Simulation summary

We ran PBEsol on rhombohedral Al4AsSb3 (R3m) and found that its lowest zone-center optical phonon frequency (negative if imaginary) is 41.91 cm^-1. When cubic Li2AuHf (F-43m) is calculated with HSE06 (remark: without LO-TO splitting), the top zone-centre optical mode is 396 cm^-1. We ran PBEsol on MgZnSi2O6 (I222) and found that its average volume per atom is 14 Å^3/atom. When trigonal Au2CaSe2 (P-3m1) (on the lattice of CaAg2Se2) is calculated with MACE-MPA-0 (machine-learned potential) (remark: without LO-TO splitting), the top zone-centre optical mode is 150 cm^-1. When Li2InGaSe4 (I-4) is calculated with PBEsol, the static dielectric constant is 9. We ran r²SCAN on tetragonal Al3Sc5N8 (P4mm) and found that its average volume per atom is 10 Å^3/atom. When monoclinic HfSc2MgN4 (P2/m) (+3% uniaxial strain along [100]) is calculated with r²SCAN (remark: without LO-TO splitting), the top zone-centre optical mode is 673 cm^-1. We ran LDA on TlInTeS4 (I-4) (remark: doubtful: it includes the strain energy of another functional's geometry) and found that its E_f is -0.3 eV/atom. When monoclinic Hf4Si3Ge (Pm) is calculated with WC, the average DOS within approximately ±0.4 eV of the Fermi level is 0.263 states/eV per atom. When Sc4TiO8 (C2/m) (+1.5% biaxial strain in the (010) plane, other dimensions held) is calculated with r²SCAN (remark: without LO-TO splitting), the top zone-centre optical mode is 698 cm^-1. We ran r²SCAN on B2 CuPd (remark: without LO-TO splitting) and found that its top zone-centre optical mode is 215 cm^-1. When tetragonal InGaCaS4 (P4/nbm) is calculated with LMBJ, the hole effective mass (harmonic mean over directions) is 1.024 mₑ. When hexagonal HfTiCAs (P6_3mc) is calculated with PET-MAD-S 1.6 (machine-learned potential), the modulus of rigidity (Hill average) is 127.9 GPa, the Young's modulus (Voigt–Reuss–Hill average) is 302.6 GPa, the C11 is 293.0 GPa, the C12 is 74.25 GPa, the C13 is 89.79 GPa and the C33 is 345.0 GPa. When monoclinic La2Ag2ON3 (Pm) is calculated with HSE06, the Debye temperature derived from elastic moduli is 329.6 K. In experiments on unstrained SrGa4O7 (C2/c), the volume is 14.11 Å³/atom (diffraction). We ran r2SCAN+D3(BJ)-ATM on SrGa4O7 (C2/c) (+1.5% uniaxial strain along [010]) and found that its average volume per atom is 14 Å^3/atom. We ran LDA on CH5NO2 (Pc) and found that its average volume per atom is 8 Å^3/atom. We ran PET-OMat-S (machine-learned potential) on orthorhombic PtCuMo4Nb2 (Pmmm) (remark: without LO-TO splitting) and found that its top zone-centre optical mode is 312 cm^-1. We ran HSE06 on orthorhombic Ag2W3Ta (Cmmm) (remark: doubtful: it includes the strain energy of another functional's geometry) and found that its E_f is 0.4 eV/atom. We ran r²SCAN on rhombohedral In2SrP2 (R-3m) and found that its computed Eg is 0.6 eV. When Mg5ZnO6 (P-6m2) (-1% biaxial strain in the (11-20) plane) is calculated with r²SCAN, the a is 3.462 Å, the c-axis length is 12.49 Å, the theoretical density is 3.586 g/cm^3, the average nearest-neighbor distance is 2.009 Å, the shortest Mg nearest-neighbour distance is 2.008 Å and the d_max from Mg to its first coordination shell is 2.090 Å. When cubic RuMoNb2 (Fm-3m) is calculated with PBEsol+DMFT, the maximum PM-phase persistent d-shell moment is 0.082 μB, the largest instantaneous d-shell magnetic moment is 1.715 μB and the m*/m_band is 1.100. When hexagonal H4NF is calculated with PBEsol, the lowest zone-center optical phonon frequency (negative if imaginary) is 58.67 cm^-1. We ran PET-MAD-S 1.6 (machine-learned potential) on rhombohedral Ga4HgP4Te (R3m) and found that its E_f is -0.4 eV/atom. We ran PET-OMAD-S (machine-learned potential) on tetragonal AgBS2 (I-42d) and found that its average volume per atom is 16 Å^3/atom.